formula	symmetry	system	method	result	observed
Rb2CrI4	Cmce, orthorhombic	-	r²SCAN+rVV10	crystallographic density Dx 4.20 g/cm³; energy above the convex hull of competing phases 8 meV/atom; E_coh 2.83 eV per atom	-
Eu3HF5	Amm2, orthorhombic	-	r²SCAN	computed direct gap Eg^dir 0.21 eV	-
Ca5FeCr2O8	Pmmm	-	r²SCAN+U	total magnetic moment per atom 0.00 μB per atom	-
CsV3Bi4Te	P6/mmm, hexagonal	-	r²SCAN	formation energy from the elements -0.27 eV per atom	-
Tl3InS4	P-3m1, trigonal	-	r²SCAN with spin-orbit coupling	r2SCAN+SOC band gap 0.12 eV	-
Ti3Ta2Ge3	P63/mcm, hexagonal	-	r²SCAN	formation energy from the elements -0.58 eV per atom	-
K2NiO3	Cmcm	-	r²SCAN	formation energy from the elements -1.23 eV per atom	-
As2SeS2	Cmc21	-	r²SCAN+rVV10	layer exfoliation energy 16.3 meV/Å^2	-
rutile ZnF2	-	spin-paired calculation	r²SCAN+U	volume 11.5 Å³ per atom	ZnF2 (P42/mnm): volume = 11.55 Å³/atom (diffraction)
Ag3F8	P-1, triclinic	-	HSE06	volume 16.7 Å³ per atom	Ag3F8 (P21/c): volume = 13.71 Å³/atom (diffraction)
ZrSi2	Cmcm	-	PBE	formation energy from the elements -0.66 eV per atom	formation enthalpy = -162 kJ/mol
BaMg2P2	Pnma, orthorhombic	-	r²SCAN+rVV10	volume 24.1 Å³ per atom	-
CsLuBiF7	Cmcm	-	DD-r²SCANH with spin-orbit coupling	DD-r²SCANH direct–fundamental gap difference Eg,dir − Eg 0.01 eV	-
TmNiBe2	R-3m, rhombohedral	-	PBE	shear modulus μ 49 GPa; modulus of elasticity in tension 127 GPa	-
ordered BeGe0.6Si0.4N2	P1, triclinic	-	PBE	crystallographic density Dx 4.21 g/cm³; energy above the convex hull of competing phases 27 meV/atom; E_coh 5.40 eV per atom	-
PbMg2I6	P-3m1	-	HSE06+D3	total magnetic moment per atom 0.00 μB per atom	-